O$_7$Pb$_2$Ta$_2$ (#46) by DD-r²SCANH with spin-orbit coupling → bandgap difference (lowest direct − fundamental, DD-r2SCANH) 0.00 eV
CdGeN$_2$ (#122), temperature: 300 by Boltzmann equation in PBEsol → average κ$_L$ (PBEsol, 300 K) 27.4 W/m·K
Ca$_2$CdPt (#225) by DFT-r2SCAN → solar absorption efficiency of a flat surface 32 %, plasmonic figure of merit −ε′/ε″ at 633 nm 0.58, optical reflectivity at a wavelength of 633 nm 53 %, daylight transmittance at a film thickness of 10 nm 51 %, 633 nm reflectivity contrast between light polarizations 0 points, principal plasma energy ratio ħω_p,mid/ħω_p,max 1
O$_2$PbPt (#74) by r²SCAN, of the electrons alone, at long wavelengths → refractive index (RI) 3.099, birefringence magnitude 0.203
Al$_2$B$_4$Mg (#71) by r²SCAN with the coupling to phonons → γ (r2SCAN) 2.39 mJ/(mol K²)
HNa$_8$O$_{12}$P$_3$ (#31) by DFT-r2SCAN → net magnetic moment μ 0.0 Bohr magnetons per atom
β-Ga2Se3 (Cc) by DFT-r2SCAN → CBM effective mass 0.20 m_0
GaLi$_2$Tb (#225), temperature: 300 by a constant relaxation time in PBEsol with spin-orbit coupling → thermopower of the undoped material at 300 K -13 uV/K
Ag2HgI4 (P21) by DFT-r2SCAN → formation energy per atom -0.3 eV/atom
N$_3$NbTi$_2$ (#194) by linear response in r²SCAN → λ$_{ep}$ 0.56
CaBeC (P42/mmc) by r²SCAN+rVV10 → formation energy per atom 0.0 eV/atom
Li$_8$O$_6$Pb (#148) by r²SCAN, averaged at 300 K → ⟨m$_h$*⟩ 2.50 m_0
NaLi2(BF4)3 (Cmcm) by DFT-r2SCAN → clamped-ion dielectric permittivity ε(∞) 1.78, wavenumber of the softest optical phonon 46 cm⁻¹, highest Γ-point phonon frequency including LO–TO splitting 1199 cm⁻¹, 1/ε$_∞$ − 1/ε_0 0.384
FeInO$_3$ (#160) by DFT-r2SCAN → mass per unit volume 6.18 g/cm3, E$_{hull}$ (compound itself excluded from the hull) 24 meV atom⁻¹, E$_{coh}$ 4.86 eV/atom
BiC$_2$NaO$_6$ (#148) by DFT-r2SCAN → mass per unit volume 4.71 g/cm3, E$_{hull}$ (compound itself excluded from the hull) -6 meV atom⁻¹, E$_{coh}$ 5.15 eV/atom
anyuiite (AuPb$_2$) by DFT-r2SCAN → cell volume per atom 26 A^3/atom [experiment: volume 25.13 Å³/atom (diffraction)]